DFT results

Within PBEsol0, ZrPt2S4Se2 in P3m1 is found to have a calculated smallest direct gap of 2.183 eV and a median energy of the optical transitions of 4.060 eV.
Within TPSSh, Fe2As2N3Br3 in P1 (lattice parameters set to Fe2P2N3Br3 values) is found to have a calculated smallest direct gap of 1.650 eV and a largest spin moment on one atom of 3.586 μB.
PbSnMgSe3 in Imm2 was studied in HSE06, where its calculated smallest direct gap equals 1.249 eV.
Within r2SCAN+D3(BJ), C7H7N5O2S in P-1 (at 6 GPa) is found to have a calculated smallest direct gap of 3.577 eV.
Within PBEsol+D3, CdZnSe2 in P3m1 is found to have a calculated smallest direct gap of 0.904 eV. In experiments on CdZnSe2 (alloy, F-43m), the band gap is 2.1 eV (experimental value quoted from Adachi's 2009 compilation).
Within PBEsol, YInPb2O7 in Imma is found to have a calculated smallest direct gap of 0.263 eV.
hexagonal delafossite YCuO2 ((0001)-plane biaxial strain: -4.5%) was studied in HSE06, where its calculated smallest direct gap equals 4.089 eV, its median energy of the optical transitions equals 9.203 eV, its energy relative to the unstrained cell equals 44.76 meV/atom and its mean in-plane stress, positive in tension equals -10.69 GPa.
Within DSH, SrMg2Sb2O8 in P-3 is found to have a calculated smallest direct gap of 6.450 eV.
SrCu2O2 in I41/amd (+2% biaxial strain in the (100) plane) was studied in rSCAN, where its calculated smallest direct gap equals 1.987 eV. Experiment gives SrCu2O2 (I41/amd) a band gap of 3.2 eV (p-type).
AlGa2N3 in Cmc21 (-4.5% uniaxial strain along [001]) was studied in LDA, where its calculated smallest direct gap equals 2.780 eV. As measured, AlGa2N3 (alloy, P63mc) has a band gap of 4.09 eV (film, photoluminescence peak).
Within HSE06, BaMgBiF in P4/nmm is found to have a calculated smallest direct gap of 1.521 eV. As measured, it has a band gap of 0.9 eV (LaOAgS-type (1111) tetragonal, powder, diffuse reflectance).
Within RS-DDH, C14H14N4O6 in P-1 (uniaxial strain ∥ [010]: -2.4%) is found to have a calculated smallest direct gap of 5.263 eV.